First-principles data

DFT-LDA run on Sb3GaSe4Te2, sheet (remark: doubtful: the gap is so narrow that the bands may be crossed or inverted) finished: calculated energy band gap = 0.1 eV
GGA-PBE run on orthorhombic barium difluoride finished: calculated energy band gap = 7.0 eV; vs experimental value: BaF2 (Fm-3m): band gap = 10.6 eV (probably a direct gap, at 298 K, by two-photon absorption)
PBEsol0 run on BaSr3Sc2Nb2O12 (P4mm) finished: calculated energy band gap = 2.8 eV
HSE06@PBE run on Mg2Ge3O8, (100)-oriented film, thickness ≈ 10 Å, indices referred to the ordered cell finished: calculated energy band gap = 5.0 eV
GGA-PBEsol run on Fe (elemental iron) (Fm-3m, No. 225), (001)-oriented surface, 15.4 Å thick film (remark: doubtful) finished: calculated energy band gap = 0.0 eV; vs experimental value: bulk Fe (Im-3m): band gap = 0 eV (a metal, no gap)
WC run on zinc-blende gallium mononitride (F-43m, No. 216) finished: calculated energy band gap = 1.5 eV; vs experimental value: band gap = 3.28 eV (zinc blende, direct)
HSE run on cadmoselite (cadmium(II) selenide), (10-10)-oriented surface, 7.6 Å thick film finished: calculated energy band gap = 2.2 eV; vs experimental value: bulk CdSe (α, P63mc): band gap = 1.74 eV (298 K)
HSE run on ordered Sb2Se1.5Te1.5 (C2/m, No. 12), (010)-oriented surface, 8.3 Å thick film finished: calculated energy band gap = 1.5 eV; vs experimental value: bulk Sb2Se1.5Te1.5 (alloy): optical gap = 0.09 eV (optical properties)
PBE0@PBE run on chalcopyrite silver gallium disulfide (I-42d, No. 122), (110)-oriented surface, 8.0 Å thick film finished: calculated energy band gap = 3.6 eV; vs experimental value: bulk AgGaS2 (I-42d): band gap = 2.73 eV (direct)
HSE run on InAlO3 (R3c, No. 161) finished: calculated energy band gap = 4.1 eV
GW (G0W0 from PBE) run on ordered Mg0.25Zn0.75O (Pm-3m, No. 221) finished: calculated energy band gap = 2.8 eV; vs experimental value: Mg0.25Zn0.75O (alloy, wurtzite, P63mc): band gap = 3.8 eV (film, 300 K, optical absorption)
DFT-LDA run on thortveitite (scandium pyrosilicate) finished: calculated energy band gap = 4.3 eV